First-principles data

rutile GeO2 (space group P42/mnm) by optB88-vdW => volume per atom 9.6 A^3/atom [expt.: volume = 9.21 Å³/atom (diffraction)]
tetragonal Ti₄Ag (space group I4/mmm, tetragonal) by EAM (force field) => volume per atom 17.9 A^3/atom
trigonal Na₂ThP₂ (space group P3̄m1, trigonal) by PET-OMat-S (machine-learned potential) => volume per atom 24.8 A^3/atom
H4PbNCl3 (space group R3) by CHGNet 0.3.0+D3(BJ) (machine-learned potential) => volume per atom 19.1 A^3/atom
ilmenite-type magnesium metagermanate (space group R3̄, rhombohedral) by WC => volume per atom 10.0 A^3/atom [expt.: volume = 9.67 Å³/atom (diffraction)]
rhombohedral NaBiTe₂ (space group R3̄m, rhombohedral) by BEEF-vdW => volume per atom 34.0 A^3/atom
tetragonal Ir₁₀NiAg (space group I4/mmm, tetragonal) by HSEsol => volume per atom 13.7 A^3/atom
monoclinic HfW₂C₂ (space group C2/m, monoclinic) by HISS => volume per atom 12.1 A^3/atom
CdZn4Se4Te (space group Imm2) by MACE-MPA-0+D3(BJ) (machine-learned potential) => volume per atom 25.0 A^3/atom
monoclinic GeSiCSn (space group Cc, monoclinic), at 2.5 gigapascals by r²SCAN => volume per atom 17.5 A^3/atom
YSn (space group P21/m) by SG4 => volume per atom 26.6 A^3/atom
β-tellurium trioxide by PET-OMat-S (machine-learned potential) => volume per atom 12.2 A^3/atom [expt.: volume = 11.27 Å³/atom (diffraction)]